Simulation summary

According to GGA-PBE, PtTiTe$_4$ (space group P2/m) (at p = 2 GPa) has a density of states within about 0.2 eV of the Fermi level of 0.584 states/eV per atom and a largest spin moment on one atom of 0.000 μB.
At the GGA-PBE level, Pb$_4$C$_3$Ge (space group P$\bar{4}$m2) (at p = 6 GPa) shows a density of states within about 0.2 eV of the Fermi level of 0.151 states/eV per atom.
At the r²SCAN level, Ti6GaSb (space group P-6m2) (at 7.5 GPa) shows a density of states within about 0.2 eV of the Fermi level of 0.890 states/eV per atom.
According to DFT-LDA, hcp iridium (under biaxial strain of -2% in the (0001) plane) has a density of states within about 0.2 eV of the Fermi level of 1.044 states/eV per atom, an energy relative to the unstrained cell of 26.40 meV/atom and a mean in-plane stress, positive in tension of -15.76 GPa.
At the GGA-PBEsol level, TaWMo2N4 (space group P3m1) shows a density of states within about 0.2 eV of the Fermi level of 0.343 states/eV per atom.
According to optB86b-vdW, Cu$_3$FeZr$_2$ (space group R$\bar{3}$m) (remark: doubtful) has a density of states within about 0.2 eV of the Fermi level of 0.932 states/eV per atom.
According to r²SCAN, PtRu$_9$ (space group P$\bar{6}$m2) (under biaxial strain of -0.5% in the (10$\bar{1}$0) plane) has a density of states within about 0.2 eV of the Fermi level of 0.837 states/eV per atom, an energy relative to the unstrained cell of 1.416 meV/atom and a mean in-plane stress, positive in tension of -3.334 GPa.
According to GGA-PBE, a two-dimensional structure of CuMg$_3$Cl$_8$ has a density of states within about 0.2 eV of the Fermi level of 0.380 states/eV per atom, a spin polarisation near the Fermi level of -98.63 % and a largest spin moment on one atom of 0.527 μB.
According to GGA-PBE, ordered Zr$_{0.5}$Hf$_{0.5}$S$_2$ (space group P$\bar{6}$m2) (remark: doubtful) has a density of states within about 0.2 eV of the Fermi level of 0.142 states/eV per atom.
According to optB88-vdW, Zn$_2$Ni$_2$SbAs (space group P4mm) (uniaxially strained by -0.5% along [001]) has a density of states within about 0.2 eV of the Fermi level of 0.445 states/eV per atom.
According to GGA-PBE, bcc lead has a density of states within about 0.2 eV of the Fermi level of 0.614 states/eV per atom and a mean Fermi velocity of 12.57 10⁵ m/s.
According to r²SCAN, Zr2CP (space group P4/mmm) has a density of states within about 0.2 eV of the Fermi level of 0.304 states/eV per atom, a mean Fermi velocity of 7.494 10⁵ m/s, a shear modulus (Hill average) of 119.0 GPa, a Young's modulus (Hill average) of 290.7 GPa, an elastic constant C11 of 327.1 GPa and an elastic constant C12 of 127.8 GPa.
According to DFT-LDA, Co4Ni3Cu (space group Pmmm) has a density of states within about 0.2 eV of the Fermi level of 1.253 states/eV per atom, a spin polarisation near the Fermi level of -70.40 % and a largest spin moment on one atom of 1.551 μB.
According to rev-vdW-DF2, MoSnCl$_4$ (space group P2/m) has a density of states within about 0.2 eV of the Fermi level of 0.284 states/eV per atom, a spin polarisation near the Fermi level of -26.43 % and a largest spin moment on one atom of 1.740 μB.
At the GGA-PBEsol level, NbZrHfN$_3$ (space group I4mm) (under biaxial strain of -1% in the (110) plane) (remark: doubtful: the average over energy may be far from the value at the Fermi level itself, and can even change the other way) shows a density of states within about 0.2 eV of the Fermi level of 0.359 states/eV per atom.
According to PBEsol+SOC, W$_3$Nb (space group Cmmm) has a density of states within about 0.2 eV of the Fermi level of 0.395 states/eV per atom.
At the GGA-PBE level, NiPtFeMn (space group Pmmm) (uniaxially strained by -1.5% along [100]) shows a density of states within about 0.2 eV of the Fermi level of 1.069 states/eV per atom, a spin polarisation near the Fermi level of -47.10 %, a largest spin moment on one atom of 3.372 μB, an energy relative to the unstrained cell of 1.076 meV/atom and a uniaxial stress, positive in tension of -1.784 GPa.
At the GGA-PBE level, CdPbTe$_2$ (space group R$\bar{3}$m) (under biaxial strain of +0.5% in the (0001) plane) (remark: doubtful) shows a density of states within about 0.2 eV of the Fermi level of 0.093 states/eV per atom.
At the GGA-PBEsol level, O'3-NaNiO2 (space group C2/m) (-3.6% biaxial strain in the (001) plane) shows a density of states within about 0.2 eV of the Fermi level of 0.263 states/eV per atom, a mean Fermi velocity of 1.438 10⁵ m/s, a spin polarisation near the Fermi level of 92.57 %, a largest spin moment on one atom of 0.699 μB, an energy relative to the unstrained cell of 25.15 meV/atom and a mean in-plane stress, positive in tension of -11.76 GPa. As measured, unstrained NaNiO2 (monoclinic Jahn-Teller distorted layered structure, C2/m) has an ordered moment of 1 μB (powder, for Ni, neutron diffraction).
At the revPBE level, PdPtCo$_2$Si$_2$ (space group P$\bar{4}$m2) shows a density of states within about 0.2 eV of the Fermi level of 0.507 states/eV per atom.
According to r²SCAN+rVV10, LaPt3Ga2 (space group P6/mmm) (+1% biaxial strain in the (0001) plane) has a density of states within about 0.2 eV of the Fermi level of 0.329 states/eV per atom, an energy relative to the unstrained cell of 3.384 meV/atom and a mean in-plane stress, positive in tension of 2.797 GPa.
At the r²SCAN level, cubic Pt$_3$Al (lattice fixed to that of FePt$_3$) shows a density of states within about 0.2 eV of the Fermi level of 0.652 states/eV per atom and a mean Fermi velocity of 4.014 10⁵ m/s.
At the r²SCAN level, In3Al5 (space group P2/m) (remark: doubtful: the cells may differ in a second way, such as a distortion that only some of them made, so their differences needn't come from the stated change) shows a density of states within about 0.2 eV of the Fermi level of 0.365 states/eV per atom.
At the PBE+D3(BJ) level, NbScTe$_4$ (space group P$\bar{6}$m2) shows a density of states within about 0.2 eV of the Fermi level of 0.998 states/eV per atom, an elastic constant C11 of 53.11 GPa, an elastic constant C12 of 55.73 GPa, an elastic constant C13 of 17.10 GPa, an elastic constant C33 of 54.60 GPa and an elastic constant C44 of 11.67 GPa.
According to GGA-PBE, ε-FeSi-type nickel monosilicide has a density of states within about 0.2 eV of the Fermi level of 0.342 states/eV per atom, a shear modulus (Hill average) of 46.50 GPa, a Young's modulus (Hill average) of 128.4 GPa, an energy relative to the Pnma structure of 97.27 meV/atom, a Poisson's ratio (Hill average) of 0.381 and a longitudinal speed of sound in a polycrystal of 6.217 km/s. Experimentally, NiSi (Pnma) has a Young's modulus of 132 GPa (average for polycrystalline thin film).
According to GGA-PBE, B2 ruthenium aluminide (space group Pm$\bar{3}$m) has a density of states within about 0.2 eV of the Fermi level of 0.799 states/eV per atom and a mean Fermi velocity of 5.530 10⁵ m/s.
According to GGA-PBEsol, ordered Nb$_{0.8}$Ta$_{0.2}$N (space group P$\bar{6}$m2) (uniaxially strained by +1% along [0001]) has a density of states within about 0.2 eV of the Fermi level of 0.090 states/eV per atom, an energy relative to the unstrained cell of 2.377 meV/atom and a uniaxial stress, positive in tension of 7.499 GPa.
According to revPBE, NbRuO$_4$ (space group Cmmm) has a density of states within about 0.2 eV of the Fermi level of 0.661 states/eV per atom, a spin polarisation near the Fermi level of -24.77 % and a largest spin moment on one atom of 0.291 μB.
According to GGA-PBE, Mo$_2$Ta (space group Fmmm) (lattice fixed to that of WMo$_2$) has a density of states within about 0.2 eV of the Fermi level of 0.511 states/eV per atom and a mean Fermi velocity of 7.732 10⁵ m/s.
At the GGA-PBE level, TiW$_2$ZrSi$_4$ (space group Pmm2) (at p = 4 GPa) shows a density of states within about 0.2 eV of the Fermi level of 0.397 states/eV per atom.
At the r²SCAN level, VHfO$_4$ (space group R$\bar{3}$m) shows a density of states within about 0.2 eV of the Fermi level of 0.449 states/eV per atom, a spin polarisation near the Fermi level of 100 % and a largest spin moment on one atom of 1.130 μB.
According to revPBE, Pt2CuAl6 (space group I4/mmm) (+1.5% biaxial strain in the (001) plane) has a density of states within about 0.2 eV of the Fermi level of 0.366 states/eV per atom.